Compound & Symmetry & Case & Functional & Remark & Result & experiment \\
\hline
Aurivillius-phase SrBi$_{2}$Nb$_{2}$O$_{9}$ & Cmc2$_{1}$ & on the r2SCAN structure & r²SCAN with spin-orbit coupling & - & computed band gap 2.84 eV & band gap = 3.43 eV (orthorhombic) \\
Ta$_{2}$AlC MAX phase & P6$_{3}$/mmc & - & RPBE & - & formation energy -0.52 eV/atom & - \\
B2 NiGa & Pm$\bar{3}$m & - & PBE0 & - & lattice constant a 2.882 Å & a = 2.892 Å (diffraction) \\
double perovskite Ba2MgWO6 & Fm-3m & - & RPBE & - & volume 14.1 Å³/atom & volume = 13.32 Å³/atom (diffraction) \\
phenacite (Be$_{2}$SiO$_{4}$) & - & - & PET-OMat (a learned potential that was trained on PBE), at its own relaxed structure and not DFT's & - & volume 9.1 Å³/atom & volume = 8.75 Å³/atom (298 K, diffraction) \\
orthorhombic BeSiN$_{2}$ & - & - & B3LYP & - & lattice constant a 4.987 Å; lattice constant b 5.761 Å; lattice constant c 4.689 Å & a = 4.977, b = 5.747, c = 4.674 Å (diffraction, on the paper's own axes) \\
Nb$_{5}$Ga$_{3}$ & I4/mcm & - & LAK & - & formation energy -0.44 eV/atom & formation enthalpy = -212 kJ/mol, or -0.275 eV per atom (give or take 0.018, by direct synthesis calorimetry) \\
Heusler Ru2MnGa & Fm-3m & - & OFR2 & - & spin moment of Mn 2.49 μB & - \\
UO$_{2}$ & Fm$\bar{3}$m & - & PBEsol & - & elastic constant C33 398 GPa; elastic constant C44 78.9 GPa; elastic constant C66 78.9 GPa & C44 = 59.7 GPa (experiment of Fritz) \\
orthorhombic TbMnO$_{3}$ & - & - & revPBE+D3 & - & static dielectric constant 22.2 & static permittivity = 18.33 (single crystal, along b, 5 K, infrared reflectivity) \\
ZrSi$_{2}$ & Cmcm & - & rev-vdW-DF2 & - & isotropic shear modulus 97.0 GPa; isotropic Young's modulus 232 GPa; isotropic Poisson's ratio 0.197; elastic constant C11 238 GPa; elastic constant C12 77.6 GPa; elastic constant C13 87.9 GPa & Young's modulus = 259.97 GPa, Poisson's ratio = 0.22 \\
CoP & Pnma & - & r2SCAN & - & isotropic shear modulus 119 GPa; isotropic Young's modulus 298 GPa; isotropic Poisson's ratio 0.259; elastic constant C13 124 GPa; elastic constant C33 347 GPa; elastic constant C44 110 GPa & - \\
K$_{2}$PdSe$_{10}$ & Pbam & - & r²SCAN+D4 & - & volume 29.4 Å³/atom & - \\
rock-salt SnTe & - & - & HSE06+D3 & - & isotropic shear modulus 37.1 GPa; isotropic Young's modulus 89.6 GPa; isotropic Poisson's ratio 0.208; elastic constant C11 160 GPa; elastic constant C12 -3.2 GPa; elastic constant C13 -3.2 GPa & shear modulus = 20.8 GPa (isotropic average of measured elastic constants), Young's modulus = 51.2 GPa (ultrasonic pulse echo), Poisson's ratio = 0.267 (isotropic average of measured elastic constants), C11 = 112.5 GPa (298 K), C12 = 2.1 GPa (cubic, 293 K) \\
rock-salt LaS & Fm-3m & - & vdW-DF3-opt2 & the same as without the splitting, since it is a metal in vdW-DF3-opt2 & highest phonon at Γ with LO-TO splitting 266 cm⁻¹ & - \\
vacancy-ordered double perovskite Cs$_{2}$SnBr$_{6}$ & Fm$\bar{3}$m & - & HSE06 & - & volume 38.5 Å³/atom & - \\
Cr5Si3 & I4/mcm & - & B3LYP & - & formation energy 0.09 eV/atom & formation enthalpy = -211.3 kJ/mol (tetragonal, 298 K) \\
zircon-type ScPO4 & I41/amd & - & r2SCAN & the highest of several in any direction & LO phonon at Γ 1199 cm⁻¹ & - \\
CaTaO$_{2}$N & Pmc2$_{1}$ & - & optB88-vdW & - & lattice constant a 7.820 Å; lattice constant b 5.566 Å; lattice constant c 5.688 Å & - \\
K$_{2}$O$_{2}$ & Cmce & - & LAK & - & lattice constant a 6.681 Å; lattice constant b 6.948 Å; lattice constant c 6.464 Å & a = 6.736, b = 7.001, c = 6.479 Å (diffraction, on the paper's own axes) \\
lawrencite (FeCl$_{2}$) & R$\bar{3}$m & - & HSE06 & in its own antiferromagnetic order & net magnetic moment 0.00 μB/atom & saturation moment per atom = 1.467 μB (single crystal, in a saturating field, 4.2 K, saturation magnetisation above the metamagnetic transition) \\
BaV$_{6}$O$_{11}$ & P6$_{3}$/mmc & - & PBEsol & - & computed band gap 0.00 eV & - \\
orthorhombic AgNbO$_{3}$ & Pbcm & on the r2SCAN structure & r²SCAN+DMFT at 600 K, paramagnetic & - & computed band gap 2.30 eV & band gap = 2.8 eV (polycrystal, UV-vis absorption) \\
Rb$_{2}$CuCl$_{4}$ & Cmce & - & PBE+D3 & - & spin moment of Cu 0.46 μB & - \\